DFT results

When apatite pentacalcium fluoride triphosphate is calculated with BEEF-vdW, the formation energy is -3.05 eV per atom. When it is measured, the formation enthalpy is -13744 kJ/mol for Ca10(PO4)6F2 (fluorapatite, 298 K, natural).
We ran PET-OMat (a learned potential that was trained on PBE), at its own relaxed structure and not DFT's on C15 YRh2 and found that its volume per atom is 17.9 Å³/atom. In the lab, YRh2 (Fd-3m) shows a volume of 17.29 Å³/atom (diffraction).
We ran r2SCAN+D4 on celestine (strontium sulphate) and found that its computed band-gap energy is 7.06 eV.
We ran r2SCAN on monoclinic strontium yttrium tantalate (Sr2YTaO6) (#14) and found that its formation energy is -3.47 eV per atom.
When antifluorite K2Se (Fm-3m) is calculated with SCAN, the computed minimum direct energy gap is 2.66 eV.
We ran RPBE on lithium fluoride (LiF) and found that its compression modulus is 58 GPa. When LiF (Fm-3m) is measured, the bulk modulus is 66.5 GPa (powder, equation-of-state fit, energy-dispersive X-ray diffraction).
We ran BEEF-vdW on α-sodium tetrathiophosphate and found that its volume per atom is 21.9 Å³/atom. When it is measured, the volume is 21.44 Å³/atom (300 K, diffraction).
When TmFeO3 (Pnma) (on the r2SCAN structure) is calculated with HSE06 (remark: on the structure from r²SCAN, of the electrons alone, at long wavelengths), the refraction index is 2.22 and the Δn is 0.0594.
When D03 triiron silicide is calculated with MS2, the compression modulus is 232 GPa.
We ran SCAN on orthorhombic disilicon dinitride oxide (Si2ON2) (#36) and found that its compression modulus is 138 GPa.
We ran HSEsol on hexagonal Co2Al5 (#194) and found that its Debye characteristic temperature is 654 K. As measured, Co2Al5 (P63/mmc) has a Debye temperature of 601 K (single crystal, calorimetric, relaxation calorimetry).
We ran PET-OMat, Reuss's bound at 300 K, on a structure that the potential relaxed and DFT didn't on hcp yttrium (#194) and found that its compression modulus is 34 GPa. In the lab, it shows a bulk modulus of 41 GPa (298 K).